Formula & Space group & System & Functional & Result & experiment \\
\hline
Au1 Fe6 Pt1 & P4/mmm & +0.75% uniaxial strain along [110] & PBEsol & unit cell dimension a 3.714 Å; c-axis lattice parameter 7.329 Å; D_calc 11.94 g cm⁻³; mean nearest-neighbor separation 2.597 Å; minimum distance from Au to its nearest neighbors 2.618 Å; maximum first-shell Au–neighbour separation r_max 2.634 Å & - \\
ordered Hg0.2Cd0.4Zn0.4S & R3m & +3% biaxial strain in the (0001) plane & PBE & unit cell dimension a 4.175 Å; c-axis lattice parameter 49.14 Å; D_calc 4.812 g cm⁻³; mean nearest-neighbor separation 2.465 Å; minimum distance from Cd to its nearest neighbors 2.559 Å; maximum first-shell Cd–neighbour separation r_max 2.567 Å & - \\
Sn3 Th5 & P6_3/mcm & - & r2SCAN & unit cell dimension a 9.451 Å; c-axis lattice parameter 6.482 Å; D_calc 10.04 g cm⁻³; mean nearest-neighbor separation 3.220 Å & a = 9.332, c = 6.477 Å (diffraction) \\
MgGeN2 & P3m1 & +1% biaxial strain in the (0001) plane & PBEsol & unit cell dimension a 3.241 Å; c-axis lattice parameter 5.343 Å; D_calc 4.268 g cm⁻³; mean nearest-neighbor separation 1.883 Å; minimum distance from Ge to its nearest neighbors 1.761 Å; maximum first-shell Ge–neighbour separation r_max 1.761 Å & unstrained MgGeN2 (Pna21): density = 4.41 g/cm³ (X-ray density, X-ray powder diffraction) \\
O5 Ti1 W1 & Pmn2_1 & - & PBEsol & unit cell dimension a 3.789 Å; unit-cell parameter b 3.860 Å; c-axis lattice parameter 12.53 Å; D_calc 5.647 g cm⁻³; mean nearest-neighbor separation 1.810 Å; minimum distance from Ti to its nearest neighbors 1.697 Å & - \\
C1 O1 Ti1 Zn1 & R3m & +1.5% biaxial strain in the (10-10) plane & PBE & unit cell dimension a 3.397 Å; c-axis lattice parameter 15.47 Å; D_calc 4.490 g cm⁻³; mean nearest-neighbor separation 1.929 Å; minimum distance from O to its nearest neighbors 2.018 Å; maximum first-shell O–neighbour separation r_max 2.030 Å & - \\
Pb1 S3 Zr1 & P4mm & - & PBE & unit cell dimension a 4.898 Å; c-axis lattice parameter 5.663 Å; D_calc 4.823 g cm⁻³; mean nearest-neighbor separation 2.529 Å & - \\
K3W4S12 & Im-3m & at 8 GPa & PBEsol & unit cell dimension a 9.178 Å; D_calc 5.315 g cm⁻³; mean nearest-neighbor separation 2.445 Å; mean S-site bond distance (CN = 2) 2.295 Å & - \\